Simulation summary

compound	symmetry	method	volume [Å³/atom]	measured
tetragonal Au4Zr	I4/m	BEEF-vdW	18.9	-
wurtzite CdSe	P63mc	PET-OMat-S (machine-learned potential)	29.9	volume 28.05 Å³/atom (diffraction)